Simulation summary

At the PBE+rVV10L level, CdI2-type hafnium diselenide (+1% biaxial strain in the (0001) plane) shows a strain energy of 2.074 meV per atom and a mean in-plane stress (negative in compression) of 1.294 GPa.

At the WC level, Nb2LiRbO6 (R3) shows a computed electronic band gap of 3.86 eV.

At the HSE03 level, boron nitride (P6_3/mmc) (+1.2% biaxial strain in the (0001) plane) shows a computed electronic band gap of 4.55 eV. As measured, unstrained BN (hexagonal, P63/mmc) has a band gap of 5.95 eV (single crystal, direct).

According to MACE-MPA-0 (machine-learned potential), SnAgNa2 (P6_3/mmc) (on the lattice of Na2MgSn) has a lowest ω_opt(Γ) (< 0 if imaginary) of 33.24 1/cm.

According to MACE-MPA-0 (machine-learned potential), M'-yttrium tantalate (+3% biaxial strain in the (100) plane) has a volume per atom of 13.3 Å³/atom. In experiments on unstrained YTaO4 (P2/c), the volume is 12.22 Å³/atom (diffraction).

At the PBEsol+D3 level, Sn2RbAs3O12 (R-3) (on the lattice of RbSn2P3O12) shows a m_e* of 0.42 m_e.

According to GW (G0W0 from PBEsol), ZnMgO2 (P-6m2) (+0.8% uniaxial strain along [0001]) has a computed electronic band gap of 3.04 eV. Measurements on Mg0.5Zn0.5O (alloy) find a band gap of 4.5 eV (film).

At the PBE level, Nb2Ti7 (P-6m2) (-1.6% uniaxial strain along [0001]) shows a length of lattice vector a of 4.654 Å, a cell parameter along the c axis of 8.266 Å, a volumetric mass density of 5.579 g/cc, an average distance from each atom to its closest neighbor of 2.707 Å, a shortest bond length from Ti to its first coordination sphere of 2.687 Å and a maximum first-shell Ti–neighbour separation r_max of 3.024 Å.

According to SevenNet-0 (machine-learned potential), tungsten digermanide (P6_222) has a volume per atom of 15.4 Å³/atom.

At the GFN1-xTB (tight binding) level, B2NAs (Cm) shows a computed electronic band gap of 0.00 eV.

At the r²SCAN level, AlTlInAs3 (Cm) shows a volume per atom of 27.1 Å³/atom.

At the PW91 level, a sheet of MoSSe (on the lattice of GeSSe) (remark: doubtful) shows a WF of 5.39 eV.

At the BLYP level, HgMgS2 (P3m1) (+1% uniaxial strain along [0001]) shows a strain energy of 0.530 meV per atom and a uniaxial stress σ (positive in tension) of 0.644 GPa.

At the PET-OMat-S (machine-learned potential) level, MoZrN2 (P-3m1) shows a lowest ω_opt(Γ) (< 0 if imaginary) of 144.8 1/cm.

At the PBE level, K2Rb2PCl (R-3m) shows a length of lattice vector a of 5.852 Å, a cell parameter along the c axis of 25.99 Å, a volumetric mass density of 2.040 g/cc and an average distance from each atom to its closest neighbor of 3.278 Å.

At the r2SCAN+D3(BJ) level, Ti2CuLaO6 (P4/mmm) (remark: doubtful) shows a directionally averaged hole effective mass (harmonic mean) of 3.943 m_e.

According to PBEsol, cubic indium phosphide (F-43m) has a volume per atom of 25.9 Å³/atom. Experimentally, InP (F-43m) has a volume of 25.03 Å³/atom (diffraction).

According to PBE, Cd2ZnMg3S3Se3 (Cm) (+1.5% uniaxial strain along [010]) has a m_e* of 0.16 m_e.

According to PET-OMat-S (machine-learned potential), cubic strontium titanate (Pm-3m) (+1% biaxial strain in the (001) plane) has a volume per atom of 12.4 Å³/atom. As measured, unstrained SrTiO3 (Pm-3m) has a volume of 11.85 Å³/atom (diffraction).

According to PBE, ZnPb2SeTe2 (P-3m1) has a bulk modulus of 45 GPa.

At the PBE level, MnCd3 (P4/mmm) shows a volume per atom of 19.9 Å³/atom.

According to PBE, RuAl (P-6m2) (on the lattice of AgAl) has a computed electronic band gap of 0.00 eV. When unstrained RuAl (Pm-3m) is measured, the band gap is 0 eV (metallic, no gap).

At the WC level, BiInNi2O6 (R3) (remark: doubtful: it includes the strain energy of another functional's geometry) shows a formation energy per atom of -1.06 eV atom⁻¹.

At the MACE-MPA-0+D3(BJ) (machine-learned potential) level, InSc2YN4 (R3m) shows a lowest ω_opt(Γ) (< 0 if imaginary) of 93.72 1/cm.

At the SevenNet-0 (machine-learned potential) level, NbHf2Sr3O9 (P-3m1) shows a single-crystal elastic constant C44 of 88.46 GPa, a Voigt-Reuss-Hill Poisson ratio ν_VRH of 0.300, a polycrystalline longitudinal sound velocity of 6.132 km/s, a v_t (polycrystal) of 3.278 km/s and a θ_D^el of 451.9 K.

At the PET-OMAD-S (machine-learned potential) level, NiAuSn8 (C222) (+1.5% uniaxial strain along [001]) shows a volume per atom of 23.6 Å³/atom.

According to SevenNet-l3i5 (machine-learned potential), Al8CuCo6Pt (Pmmm) has a volume per atom of 12.2 Å³/atom.

According to PBE, GeSi7 (P-43m) (+1% uniaxial strain along [111]) has a strain energy of 1.057 meV per atom and a uniaxial stress σ (positive in tension) of 1.675 GPa.

According to PBE, WNbGe2Si2 (Amm2) (on the lattice of VWGe2Si2) has an electronic DOS in a window of about ±0.2 eV centered on the Fermi energy of 0.260 states/eV per atom.

At the r2SCAN+rVV10 level, Li4ClI3 (P3m1) (remark: doubtful) shows a m_e* of 0.57 m_e.

According to PBEsol, CrFeBi2 (P-3m1) (on the lattice of CrFeSb2) has an average distance from each atom to its closest neighbor of 2.599 Å and a mean distance between the bismuth site and the 6 closest atoms of 2.630 Å.

At the PBE level, MoVC2 (P4/mmm) shows a volume per atom of 9.8 Å³/atom.